| Crystal | Symmetry | System | Functional | Remark | Result | lab value |
|---|---|---|---|---|---|---|
| TaW(110) slab | Pm-3m, no. 221 | 11.5 Å thick | EAM (force field) | - | specific surface energy 2.21 J m-2 | - |
| WMo5(100) slab | C2/m, no. 12 | 3.8 Å thick | r²SCAN | - | calculated E_gap 0.00 eV | - |
| ordered In0.5Ga0.5As0.5Sb0.5 | P3m1, no. 156 | Sb-site Sn, doped with 25% tin, biaxially strained by +0.5% in the ordered crystal's own (0001) plane | WC | - | near-Fermi-level density of states (DOS, window half-width ≈ 0.4 eV) 0.197 states/eV per atom | - |
| Cs6Cl5Br | Cmmm, no. 65 | - | MACE-MPA-0 (machine-learned potential) | - | formation energy per atom -1.99 eV per atom | - |
| t-HfO2(100) slab | - | 7.1 Å thick | MS2 | doubtful: it includes the strain energy of another functional's geometry | specific surface energy 1.17 J m-2 | - |
| NiAl | - | (110)-oriented slab, ≈8 Å thick, Al → Pt substitution at the outermost Al sites | GGA-PBEsol | - | vacuum work function 5.24 eV | - |
| γ-GaSe | R3m, no. 160 | free-standing 2D crystal, layer number N = 1 | PBE+D4 | - | IP 5.85 eV | GaSe (phase not stated): ionisation energy 5.4 eV |
| InGaAlSb3(11-20) slab | P3m1, no. 156 | 8.9 Å thick | HSE06 | - | IP 5.08 eV | - |
| TaSTe | P-6m2, no. 187 | Ta-site Nb (next to 6 Te), 25% Nb doping | rev-vdW-DF2 | doubtful | unit-cell edge length c 13.29 Å | - |
| Sb2STe2 | R3m | sheet, 2 layers | LDA | doubtful | CBM depth below vacuum 4.24 eV | - |
| scheelite-type AgReO4 | - | - | SevenNet-0 (machine-learned potential) | - | volume 15.0 Å³/atom | volume 14.18 Å³/atom (297 K, diffraction) |
| CaSO4(110) slab | F-43m, no. 216 | 12.0 Å thick | HSE06@PBE | - | calculated E_gap 6.55 eV | - |
| Na2PbO2(010) slab | P212121, no. 19 | 10.1 Å thick | GGA-PBEsol | - | specific surface energy 0.73 J m-2 | - |
| ordered Si0.5Sn0.5 | R3m, no. 160 | - | GGA-PBE | - | near-Fermi-level density of states (DOS, window half-width ≈ 0.4 eV) 0.102 states/eV per atom | - |
| Zn3S2Se(11-20) slab | P3m1, no. 156 | 5.8 Å thick | PBE+D3 | - | calculated min. direct gap 2.295 eV | - |
| GeSi5(11-20) slab | P3m1, no. 156 | H-passivated thin film, t = 7.8 Å | HSE06@PBE | - | IP 5.09 eV | - |